Ni₂Ta (Fd3̄m) by revTPSS => calculated band gap Eg 0.0 eV
AlGaPd (F4̄3m) by HSE06 => calculated band gap Eg 0.0 eV
CuK₂Cl (Cmcm), with the lattice vectors of K₂CuBr by PBEsol+U => calculated band gap Eg 0.0 eV
Ti3C2N (I4/mmm), on the lattice of Zr3C2N by WC => calculated band gap Eg 0.0 eV
B₂NP (P4̄m2), 6 GPa by AM05 => calculated band gap Eg 0.3 eV
CsNbO3 (R3m) by HSE06 => calculated band gap Eg 4.8 eV
Hg₃Se₂Te (P3m1) by MS-B86bl => calculated band gap Eg 0.0 eV
ordered In₀.₅Al₀.₅P (I4̄2d), +3% isotropic strain within the (001) plane by MS-PBEl => calculated band gap Eg 1.7 eV; vs lab value: In0.5Al0.5P (alloy, F-43m): smallest direct gap 2.61 eV (film, 6e+17 carriers per cm³, p-type cladding layer in laser structure, photoreflectance)
cadmium diphosphide (I4₁22) by evGW0@PBEsol => calculated band gap Eg 1.2 eV; vs lab value: CdP2 (phase not stated): band gap 2.02 eV
Sn₂Pb₂SeSTe₂ (Pm) by LDA (remark: doubtful: the gap is so narrow that the bands may be crossed or inverted) => calculated band gap Eg 0.1 eV
CuPdTi (I4mm), with the lattice vectors of HfPdCu by HISS+SOC => calculated band gap Eg 0.0 eV
PbLiF₃ (R3m) by MS2 => calculated band gap Eg 4.2 eV
ZnCd₃Se₃Te (Cm), [100] axis strained by +1.5%, remaining dimensions unchanged by GLLB-SC => calculated band gap Eg 1.0 eV
fluorite-type lutetium dihydride by rSCAN => calculated band gap Eg 0.0 eV; vs lab value: band gap 0 eV (a metal, no gap)
VTaZnO₆ (P1) by HSE06 => calculated band gap Eg 4.1 eV
NiFe₂Hf₃ (P4/mmm), uniaxial [100] strain of +3% by HSE06 => calculated band gap Eg 0.0 eV